First-principles data

| compound | symmetry | case | theory | remark | result | experiment |
|---|---|---|---|---|---|---|
| Pd5Ag2Te | I4mm | - | r²SCAN | - | formation energy -0.15 eV atom⁻¹ | - |
| C4H4N8 | P21/c | at 4 GPa | PBEsol+D3(BJ) | - | electron effective mass m* 1.33 m_0 | - |
| neon (Ne) | P63/mmc | - | HSE06+D3 | doubtful: two programs disagree under rVV10 | average volume per atom 18.3 Å³/atom | - |
| SnPb2TeO4Br2 | Amm2 | under biaxial strain of +2.4% in the (100) plane | PET-OMat-S (machine-learned potential) | - | average volume per atom 21.9 Å³/atom | - |
| MoPtAu | Cmmm | - | PBEsol | - | mean density of states in a window of roughly ±0.2 eV centred on E_F 0.711 states/eV per atom; Hill shear modulus 87.53 GPa; Young's modulus (Voigt–Reuss–Hill average) 234.3 GPa; isotropic Poisson ratio (VRH) 0.338; polycrystalline longitudinal sound velocity 4.548 km s⁻¹; polycrystalline transverse sound velocity 2.248 km s⁻¹ | - |
| C24H20Si | P-421c | -1% biaxial strain in the (110) plane | r2SCAN50 | doubtful: the cell may not be fully relaxed | theoretical minimum direct band gap 7.656 eV | - |
| Au2MgSiSeTe3 | P1 | - | PBEsol | - | formation energy -0.20 eV atom⁻¹ | - |
| CCl3F3Si | C2/m | - | HSE06+D3 | - | cell parameter a 11.88 Å; length of lattice vector b 9.353 Å; unit-cell edge length c 6.336 Å; mass per unit volume 1.921 g/cm³; average nearest-neighbor distance 1.669 Å; conventional unit-cell parameter β 92.22 degrees | a = 11.644, b = 9.383, c = 6.227 Å (single crystal, single-crystal X-ray diffraction, on the paper's own axes) |
| Ta2ZnBr6 | C2/m | - | rev-vdW-DF2 | - | mean density of states in a window of roughly ±0.2 eV centred on E_F 0.322 states/eV per atom | - |
| ordered PtSe0.5S0.5 | P4/mmm | - | PBEsol | - | average volume per atom 16.6 Å³/atom | - |
| Y2Cu2In | P4/mbm | - | r2SCAN-L | - | mean density of states in a window of roughly ±0.2 eV centred on E_F 0.772 states/eV per atom | - |
| Co10Au2In3Bi | Pmmm | - | PBEsol | - | total magnetic moment per atom 0.68 μB per atom | - |
| L12 Pt3Ge | Pm-3m | - | r²SCAN | - | average volume per atom 15.2 Å³/atom | - |
| CdBe2S3 | Cc | using the MgBe2S3 cell parameters | PBEsol | - | hole effective mass m_h* harmonically averaged over directions 0.568 m_0; median energy of optical excitations 6.559 eV | - |
| SiMnSe4 | C2/m | - | HSE06 | - | total magnetic moment per atom 0.50 μB per atom | - |
| Nb2Cr3Ru | R-3m | - | r2SCAN+SOC | - | theoretical energy gap 0.00 eV | - |